First-principles data

Crystal & Symmetry & System & Method & Remark & Computed energy gap [eV] & expt. \\
\hline
Cu(001) surface & - & t_film = 7.1 Å & PBEsol & - & 0.00 & bulk Cu (Fm-3m): band gap 0 eV (a metal, no gap) \\
In2NP & P3m1 & (11-20) surface, 7.8 Å film & PBE & - & 0.65 & - \\
rhombohedral BiSbSTe₂ & R3m, rhombohedral & two-dimensional structure, layer number N = 1 & r²SCAN+D3(BJ) & - & 1.09 & - \\
rhombohedral FePd(11-20) surface & R-3m, rhombohedral & t_film = 4.0 Å & PBE & - & 0.00 & - \\
cubic Si₃Ge₅ & P-43m, cubic & - & HSE06 & - & 0.99 & - \\
wolframite-type MgWO₄(010) surface & - & t_film = 5.8 Å & HSE06 & - & 5.42 & bulk MgWO4 (wolframite, monoclinic, P2/c): band gap 4.06 eV \\
rhombohedral ScGa₂AlO₆ & R3, rhombohedral & - & PBE & - & 3.74 & - \\
tetragonal BaPbSr₂Sn₄O₁₂ & P4/mmm, tetragonal & - & HSE06@PBE & - & 3.03 & - \\
cubic TiPtSi & F-43m, cubic & - & HSEsol & - & 1.67 & - \\
Yb2SeS & P4/mmm & - & r²SCAN & doubtful & 0.00 & - \\
rhombohedral LaAl₂GaO₆ & R3, rhombohedral & - & GW (G0W0@PBE) & - & 5.87 & - \\
PbCdS2 & Pmn21 & (100) surface, 5.8 Å film & HSE06 & - & 1.40 & - \\
rhombohedral ScInN₂(10-10) surface & R-3m, rhombohedral & t_film = 3.8 Å & PBEsol & - & 0.43 & - \\
Fe3C & - & (100) film, about 8 Å thick, with Co for the outermost Fe & PBE & - & 0.00 & - \\
rhombohedral PbSnSeTe(11-20) surface & R3m, rhombohedral & t_film = 6.6 Å & HSE06@PBE & - & 0.69 & - \\
ScGaP2O8 & P-4 & - & PBEsol & - & 5.03 & - \\
monoclinic ScGaN₂ & C2/m, monoclinic & - & r²SCAN & - & 1.62 & - \\
rhombohedral BaTiO₃ & - & - & HSE06 & - & 3.74 & BaTiO3 (tetragonal, P4mm): band gap 3.3 eV \\
cubic K₂AgSbCl₆ & Fm-3m, cubic & - & PBE0@PBE & - & 2.98 & - \\
rhombohedral GaScAl₂O₆ & R3, rhombohedral & - & PBE0 & - & 7.30 & - \\
Ca3As2O8 & R-3m & - & PBEsol & - & 3.90 & - \\
Al₃GaTe₂SeS & - & two-dimensional structure & HSE06 & - & 2.07 & - \\
hexagonal RbFeCl₃(10-10) surface & P6₃/mmc, hexagonal & t_film = 12.2 Å & r²SCAN+rVV10 & doubtful: the gap is so narrow that the bands may be crossed or inverted & 0.04 & - \\
GaSb & - & - & WC & doubtful: so small a gap may close between the k-points & 0.02 & band gap 0.72 eV (sphalerite) \\